Sc2SnSiO7 (Cm) / DFT-PBE / E_form -2.77 eV atom⁻¹
HfScAuGa (F-43m) / DFT-PBE / E_form -0.51 eV atom⁻¹
PtSSe, sheet / DFT (LDA) / theoretical energy gap 1.48 eV
SnFe2F6 (P42/mnm) / PBE+U / lattice parameter a 5.081 Å / lattice constant c 10.35 Å
ZrMoS4 (P-6m2) / rVV10 / mean atomic volume 20.6 Å3/atom
Zn2SeS (P-4m2), +1% biaxial strain in the (001) plane / hybrid DFT (HSE06) / theoretical min. direct gap 2.491 eV
CoFe (P-6m2), -1% uniaxial strain along [0001] / MEAM (force field) / mean atomic volume 11.4 Å3/atom; vs experiment: unstrained CoFe (Pm-3m): volume = 11.66 Å³/atom (diffraction)
TiSiC2 (P63mc), -0.8% biaxial strain in the (11-20) plane / SCAN / mean atomic volume 11.6 Å3/atom
Na2VF6 (C2/m) / DFT (r2SCAN) (remark: doubtful: it includes the strain energy of another functional's geometry) / E_form -3.10 eV atom⁻¹
ordered As2Se1.5S1.5, two-dimensional crystal, ε_xx = +4%, other strain components zero, x ∥ shortest lattice vector / GLLB-SC / directionally averaged hole effective mass (harmonic mean) 0.677 m₀
Sc2BiNiO6 (R3) / MACE-MPA-0 (machine-learned potential) / bulk modulus B_0 153 GPa
HfZrNb2O8 (Amm2), (001)-plane biaxial strain: +1% / DFT (r2SCAN) / strain-induced change in total energy 3.874 meV atom⁻¹ / direction-averaged in-plane stress σ_ip (positive for tension) 5.932 GPa
Rb2SiF6 (Fm-3m), on the lattice of K2SiF6 / DFT-PBEsol / mean nearest-neighbour distance 1.965 Å / average of the 12 shortest interatomic distances from the Rb site 2.871 Å
TaPtSe2Te2 (P2/m) / r2SCAN+rVV10 / electronic DOS in a window of about ±0.2 eV centered on the Fermi energy 0.585 states/eV per atom
ordered Si0.5Ge0.25Sn0.25 (R3m), uniaxially strained by -0.5% along [0001] / DFT-PBEsol / electronic DOS in a window of about ±0.2 eV centered on the Fermi energy 0.058 states/eV per atom
CaTiO3 (Cmcm) / WC (remark: doubtful: it includes the strain energy of another functional's geometry) / E_form -3.36 eV atom⁻¹; vs experiment: CaTiO3 (β): formation enthalpy = -1660.6 kJ/mol (298 K)